Computed values

We ran TASK on CO2 (space group No. 136) (0.5 GPa) (remark: doubtful) and found that its hole effective mass m_h* harmonically averaged over directions is 3.108 m0. We ran PET-OMat-S (machine-learned potential) on Sb2AlPAs2 (space group P3m1) (at 3 GPa) and found that its volume is 27.8 A^3/atom. When WMoO6 (space group P4/mmm) is calculated with r²SCAN, the volume is 13.7 A^3/atom. When Li2CN2 (space group I4/mmm) (-1% biaxial strain in the (001) plane) is calculated with GGA-PBEsol (remark: without LO-TO splitting), the highest Γ-point phonon frequency is 2080 1/cm. Experimentally, unstrained Li2CN2 (I4/mmm) has a highest zone-centre phonon of 2035 cm⁻¹ (powder, diffuse-reflectance FTIR). When Ag3V (space group No. 221) is calculated with GGA-PBEsol, the bulk modulus B_0 is 116 GPa. When CrP2Ru (space group No. 26) is calculated with SevenNet-0 (machine-learned potential), the lowest ω_opt(Γ) (< 0 if imaginary) is 90.90 1/cm. When Hg2Pb2S3Te (space group No. 38) is calculated with r²SCAN, the calculated bandgap energy is 0.59 eV. We ran vdW-DF-cx on TaMn2Ga (space group P4/mmm) (+1.2% biaxial strain in the (001) plane) and found that its near-Fermi-level density of states (DOS, window half-width ≈ 0.2 eV) is 0.705 states/eV per atom, its average band velocity magnitude at E_F is 2.323 10⁵ m/s, its spin polarization around the Fermi energy is -70.81 % and its largest local magnetic moment (spin contribution) is 1.181 μB.